Simulation summary

At the PET-OMat-S (machine-learned potential) level, MgHg3SeTe3 (R3m) ((0001) in-plane biaxial strain of +1.6%, no out-of-plane cell relaxation) (remark: without LO-TO splitting) shows a top zone-centre optical mode of 239 cm⁻¹.
At the DFT-PBEsol level, MgZn7O8 (P3m1) (under biaxial strain of -3% in the (0001) plane) shows a volume per atom of 11.4 Å³ per atom.
According to OFR2, LaYPtPd (F-43m) has a near-Fermi-level density of states (DOS, window half-width ≈ 0.2 eV) of 0.645 states/eV per atom and a ⟨v_F⟩ of 5.966 10⁵ m/s.
According to r2SCAN+D3(BJ), D022 NbAl3 (I4/mmm) has a volume per atom of 15.5 Å³ per atom.
At the TPSS level, B2NP (R3m) (remark: doubtful: the gap is so narrow that the bands may be inverted) shows an effective mass of electrons of 0.39 m₀.
According to MEAM (force field), Co3Ni (Pm-3m) (remark: without LO-TO splitting) has a top zone-centre optical mode of 280 cm⁻¹.
According to DFT-PBEsol, MnCo2Ga3 (P4/mmm) (under biaxial strain of -3.6% in the (110) plane) has a magnetic moment per atom of 0.36 μB/atom.
At the SevenNet-l3i5 (machine-learned potential) level, NbZn2Mg (P4/mmm) shows a volume per atom of 16.5 Å³ per atom.
According to DFT-PBEsol, Ti2Pt3 (I4/mmm) (remark: without LO-TO splitting) has a top zone-centre optical mode of 285 cm⁻¹.
According to rVV10, TlTeH (P-1) (under biaxial strain of -0.8% in the (100) plane) has a calculated VBM–CBM gap of 0.00 eV.
At the SevenNet-l3i5 (machine-learned potential) level, Al3GaC2O2 (Fmm2) shows a polycrystalline transverse sound velocity of 4.453 km/s and a Debye temperature Θ_D from the average sound velocity of 651.8 K.
At the SevenNet-0 (machine-learned potential) level, MoCuFeAl (P4mm) (remark: doubtful: it relaxed to a cell whose proportions differ from the given one's by over 8%; without LO-TO splitting) shows a top zone-centre optical mode of 397 cm⁻¹.
According to DFT-PBEsol, Sr3La4O9 (R32) has a Debye temperature Θ_D from the average sound velocity of 307.4 K.
According to HISS, MgBeGe2As4 (I-4) (on the lattice of MgBeSi2As4) has a calculated E_g (direct) of 1.900 eV.
At the DFT-r2SCAN level, Li2CrOBr5 (Cm) shows a volume per atom of 27.3 Å³ per atom.
At the DFT-HSE06 level, SnSiC (P-3m1) (remark: doubtful) shows a calculated VBM–CBM gap of 0.34 eV.
At the DFT-r2SCAN level, RbTlPdF3Br (Pm) (under biaxial strain of +1% in the (001) plane) (remark: without LO-TO splitting) shows a top zone-centre optical mode of 500 cm⁻¹.
At the DFT-HSE06 level, K2GaH5 (P4/mmm) shows a lowest optical phonon frequency at Γ (imaginary shown as negative) of -51.84 cm⁻¹.
According to DFT-PBEsol, CuAu2In (P4/mmm) has a Debye temperature Θ_D from the average sound velocity of 176.6 K.
According to DFT-r2SCAN, AlBN2 (Pmc2_1) (under biaxial strain of +0.5% in the (001) plane) has a cell length a of 2.839 Å, a length of lattice vector b of 5.028 Å, a unit-cell edge length c of 4.542 Å, a calculated density of 3.371 g/cm³, a mean nearest-neighbour (NN) spacing of 1.663 Å and a smallest first-neighbour distance of boron of 1.559 Å.
According to DFT-r2SCAN, WNb (P4_2/mmc) (in the WMo lattice) has a near-Fermi-level density of states (DOS, window half-width ≈ 0.2 eV) of 0.843 states/eV per atom.
According to HSE12s, TaIr2Ni (P4/mmm) has a volume per atom of 13.8 Å³ per atom.
At the DFT-r2SCAN level, CaLiLuIn (F-43m) shows a calculated density of 5.382 g/cm³, a mean nearest-neighbour (NN) spacing of 3.232 Å, a cell length a of 7.463 Å and a ⟨d_NN⟩ (Lu site, 8-fold coordination) of 3.232 Å.
According to DFT-PBEsol, Mg2OsRuO8 (P2) (remark: doubtful) has an isotropic shear modulus μ (Hill approximation) of 66.63 GPa, a polycrystalline Young's modulus (Hill) of 172.6 GPa, a largest normal-mode wavenumber at the simulation cell's Brillouin-zone center of 823.0 cm⁻¹, an excess enthalpy over a mechanical mixture of P2/c MgRuO4 and P2/c MgOsO4 of -18.91 meV atom⁻¹, a ν_VRH of 0.295 and a longitudinal sound velocity v_l (polycrystalline) of 6.174 km/s.
At the PET-OMAD-S (machine-learned potential) level, RbLiSe (P4/nmm) shows an E_form of -1.20 eV/atom.
At the PET-MAD-S 1.6 (machine-learned potential) level, La2Ir2GeSi (P4mm) shows a volume per atom of 22.1 Å³ per atom.
At the r2SCAN+rVV10 level, Sr3Hf2TiPt6 (Cmmm) (remark: doubtful: it includes the strain energy of another functional's geometry) shows an E_form of -0.95 eV/atom.
According to r2SCAN+D3(BJ)-ATM, RbAgPtF6 (P312) (remark: doubtful: it includes the strain energy of another functional's geometry) has an E_form of -1.89 eV/atom.
According to DFT-r2SCAN, Ti3Ir2Pt (P4/mmm) (-1.2% biaxial strain in the (001) plane) has a cell length a of 2.853 Å, a unit-cell edge length c of 10.94 Å, a calculated density of 13.49 g/cm³, a mean nearest-neighbour (NN) spacing of 2.701 Å, a smallest first-neighbour distance of platinum of 2.790 Å and a first-shell Pt bond distance (max.) of 2.853 Å.
According to LAK, PtPd3Ge2Si2 (Amm2) has a near-Fermi-level density of states (DOS, window half-width ≈ 0.2 eV) of 0.205 states/eV per atom.
At the PET-OMAD-S (machine-learned potential) level, La3In2Ga (P-3m1) shows a volume per atom of 27.9 Å³ per atom.
At the r2SCAN+D3(BJ) level, lutetium tantalate (I4_1/a) shows a direction-averaged optical dielectric constant of 4.370, a n_∞ (orientational average) of 2.090 and a linear birefringence (e-ray index minus o-ray index) of -0.059. In experiments on LuTaO4 (M'-type fergusonite, P2/a, P2/c), the electronic permittivity is 4.18 (ceramic, 300 K, infrared reflectivity fit).